First-principles data

compound & symmetry & case & method & remark & result & expt. \\
\hline
InGaAl₂N₄ & P-42m, No. 111 & ε_biax = -1% in the (001) plane & HSE06 & - & calculated bandgap 3.2 eV & - \\
Bi3AsS2Se4 & Cm & - & r²SCAN+D3(BJ) & - & ΔEf -0.4 eV/atom & - \\
MgPb₂SSe₂ & P-3m1, No. 164 & - & PBEsol & - & atomic volume 25 Å^3/atom & - \\
ZrTiAs2 & P-6m2 & - & r²SCAN & - & DOS within ~0.2 eV of EF 0.400 states/eV per atom & - \\
Ca2Pb3O8 & C2/m & - & r²SCAN & - & ΔEf -1.7 eV/atom & - \\
Mg3Te2S & Cc & at 1 GPa & PBEsol & without LO-TO splitting & ω_max(Γ) 332 cm^-1 & - \\
Ca₄BaTe₅ & I4/mmm, No. 139 & - & PET-OMAD-S (machine-learned potential) & - & GH 22.33 GPa; VRH-averaged elastic modulus E 55.78 GPa; elastic stiffness constant C11 65.32 GPa; elastic stiffness constant C12 34.44 GPa; elastic stiffness constant C13 11.46 GPa; elastic stiffness constant C33 88.01 GPa & - \\
ZnHg₃Te₄ & Amm2, No. 38 & - & HSE06 & - & calculated bandgap 0.4 eV & - \\
InAlP2 & I-42d & +3% biaxial strain in the (001) plane & HISS+SOC & without LO-TO splitting & ω_max(Γ) 432 cm^-1 & - \\
Sn2GeSi5 & P3m1 & - & SCAN & - & ΔEf 0.2 eV/atom & - \\
SnSi₂ & I-4m2, No. 119 & +2% biaxial strain in (001), no Poisson relaxation & PBEsol & - & calculated minimum direct band gap 0.251 eV & - \\
RbCd5 & P6/mmm & on the lattice of RbAu5 & HSE06 & - & calculated bandgap 0.0 eV & - \\
NaBC & P6₃/mmc, No. 194 & ε_biax = -3% in the (0001) plane & TM & - & atomic volume 9 Å^3/atom & - \\
Mg₂Zn₂SO₃ & Cm, No. 8 & - & HSE06 & doubtful: it includes the strain energy of another functional's geometry & mixing energy relative to MgZnS₂ and MgZnO₂ in the Cm structure 51.66 meV atom⁻¹ & - \\
Na₃Li₃TePo₂ & Imm2, No. 44 & +1.5% uniaxial deformation along [001] & HISS+SOC & - & calculated minimum direct band gap 2.088 eV & - \\
Rb₃KS₂ & P-4m2, No. 115 & - & TASK & - & calculated minimum direct band gap 4.750 eV & - \\
Rb2CdF4 & I4/mmm & - & vdW-DF2 & doubtful & hole effective mass mh* harmonically averaged over directions 1.814 m_e & - \\
A15 V₃Ge & - & -1.2% uniaxial deformation along [110] & r²SCAN & - & atomic volume 13 Å^3/atom & unstrained V3Ge (Pm-3n): volume 13.61 Å³/atom (diffraction) \\
Rb2CdF2Br2 & I4/mmm & - & B3LYP+SOC & - & elastic stiffness constant C33 18.19 GPa; elastic stiffness constant C44 4.93 GPa; Voigt-Reuss-Hill Poisson ratio ν_VRH 0.261; longitudinal wave velocity of the polycrystalline aggregate 2.640 km/s; S-wave velocity of the polycrystalline material 1.501 km/s; θD from elastic constants 164.4 K & - \\
LaRh2B2N & I4/mmm & - & LAK & - & DOS within ~0.2 eV of EF 0.157 states/eV per atom & - \\
BaAg₃Sn & Fmm2, No. 42 & - & HSEsol & - & calculated bandgap 0.0 eV & - \\
Cd₂Br₃Cl₃ & C2, No. 5 & - & vdW-DF-cx & - & calculated minimum direct band gap 2.702 eV & - \\
Rb2NbSeI2Br3 & Fmm2 & - & r²SCAN & - & calculated minimum direct band gap 1.103 eV & - \\
CaAuCd3 & I4mm & - & r²SCAN+D3(BJ)-ATM & - & atomic volume 24 Å^3/atom & - \\
K₂MnCl₄Br₂ & I4/mmm, No. 139 & - & PBEsol & - & CBM effective mass 0.66 m_e & - \\
La₄Zr & R-3m, No. 166 & at 2 gigapascals & LDA & - & DOS within ~0.2 eV of EF 1.555 states/eV per atom & - \\
AlGa3Sb4 & P-43m & - & r²SCAN & - & average κL at 300 K 40.14 W/(m K); average lattice thermal conductivity of the isotopically pure crystal at 300 K 41.03 W/(m K) & - \\
MgCd₄S₂Se₃ & R3m, No. 160 & - & HSE06 & - & calculated bandgap 1.8 eV & - \\
Sr₂MnO₃ & Immm, No. 71 & +1% uniaxial deformation along [010] & r²SCAN & - & calculated bandgap 0.0 eV & - \\
Au₂Al₂SSe₃ & C2, No. 5 & - & HSE06 & - & calculated bandgap 2.7 eV & - \\
FeIn & Cmmm, No. 65 & - & HSE06 & - & calculated bandgap 0.0 eV & - \\
Ti₃ZrC₂As₂ & P3m1, No. 156 & - & PET-OMat-S (machine-learned potential) & - & atomic volume 14 Å^3/atom & - \\